DFT results

Hf2N2Se (P-3m1, #164)
functional: r2SCAN meta-GGA
volume: 15 A^3/atom

Sc6SnGeN (F-43m)
functional: GGA-PBEsol
volume: 19 A^3/atom

NiPd2Sn4 (Cm, #8), biaxially strained by -4.5% in the (010) plane
functional: GGA-PBEsol
volume: 19 A^3/atom

LaSnO2Br (I4mm, #107)
functional: GGA-PBEsol
volume: 20 A^3/atom

laitakarite (Bi4Se3), uniaxial [0001] strain of -2.4%
functional: HSE06+D3(BJ)
volume: 28 A^3/atom
observed: unstrained Bi4Se3 (R-3m): volume = 30.08 Å³/atom (diffraction)

Hf3Pd4Si4 (Immm, #71)
functional: GGA-PBEsol
volume: 16 A^3/atom

BaMg2Si2O7 (C2/c), -2% uniaxial strain along [100]
functional: PET-OMAD-S (machine-learned potential)
volume: 13 A^3/atom
observed: unstrained BaMg2Si2O7 (C2/c): volume = 13.19 Å³/atom (diffraction)

SO2 (P2_1, #4)
functional: HSE06+D3
volume: 20 A^3/atom
observed: SO2 (Aea2): volume = 18.45 Å³/atom (143 K, diffraction)

Hf2W2N3 (Imm2, #44), biaxially strained by -1% in the (010) plane
functional: r2SCAN meta-GGA
volume: 12 A^3/atom

SrLaRu2Ge2 (P4mm)
functional: GGA-PBEsol
volume: 22 A^3/atom

Sn3GeO8 (Pmmm, #47), biaxially strained by +0.5% in the (010) plane
functional: GGA-PBEsol
volume: 12 A^3/atom

AgGaS2 (R-3m, #166)
functional: HSE06 hybrid DFT
volume: 21 A^3/atom
observed: AgGaS2 (I-42d): volume = 21.15 Å³/atom (diffraction)

NbWS3Se (P3m1)
functional: rVV10
volume: 20 A^3/atom

Cu2CdGeTe4 (C2, #5)
functional: MACE-MPA-0 (machine-learned potential)
volume: 30 A^3/atom

FeCdSn5 (Ama2)
functional: PET-OMat-S (machine-learned potential)
volume: 24 A^3/atom

LiSbO2 (P4/nmm, #129)
functional: HSE06+D3
volume: 13 A^3/atom

Cd6InSb (I4/mmm, #139)
functional: HSE06 hybrid DFT
volume: 24 A^3/atom

TaNi2B4 (Immm, #71)
functional: r2SCAN+rVV10
volume: 9 A^3/atom

LiSc4Ir2 (R-3m, #166)
functional: GGA-PBEsol
volume: 19 A^3/atom

TaVCN (R-3m)
functional: GGA-PBEsol
volume: 10 A^3/atom

SeBr3 (Cm, #8), at 2 GPa
functional: PET-OMat-S+D3(BJ) (machine-learned potential)
volume: 28 A^3/atom

Sr6AsP2At3 (C2/c, #15)
functional: r2SCAN meta-GGA
volume: 37 A^3/atom

Fe2Pt7 (P-31m, #162)
functional: MACE-MPA-0 (machine-learned potential)
volume: 15 A^3/atom

BeCdGe2P4 (I-4, #82)
functional: TM
volume: 20 A^3/atom

Li2LaRh (Cmcm, #63)
functional: PET-MAD-S 1.6 (machine-learned potential)
volume: 21 A^3/atom

ZrIrCo4 (F-43m, #216)
functional: r2SCAN meta-GGA
volume: 13 A^3/atom

NaInHfF6 (P312, #149)
functional: PET-MAD-S 1.6 (machine-learned potential)
volume: 18 A^3/atom

Rb2ScRuO6 (Fm-3m, #225)
functional: MACE-MPA-0 (machine-learned potential)
volume: 14 A^3/atom

S (P3_221, #154), at 1.5 GPa
functional: HSE06+D3
volume: 23 A^3/atom
observed: S (Fddd) at ambient pressure: volume = 25.78 Å³/atom (diffraction)

Ga5NAs3Bi (R3m)
functional: BEEF-vdW
volume: 24 A^3/atom

Ti3MoAl2 (P-3m1, #164)
functional: PET-OMAD-S (machine-learned potential)
volume: 16 A^3/atom

Mg2ScWO6 (R3, #146), R3-type order, 12% pairs of dissimilar atoms
functional: r2SCAN meta-GGA
volume: 12 A^3/atom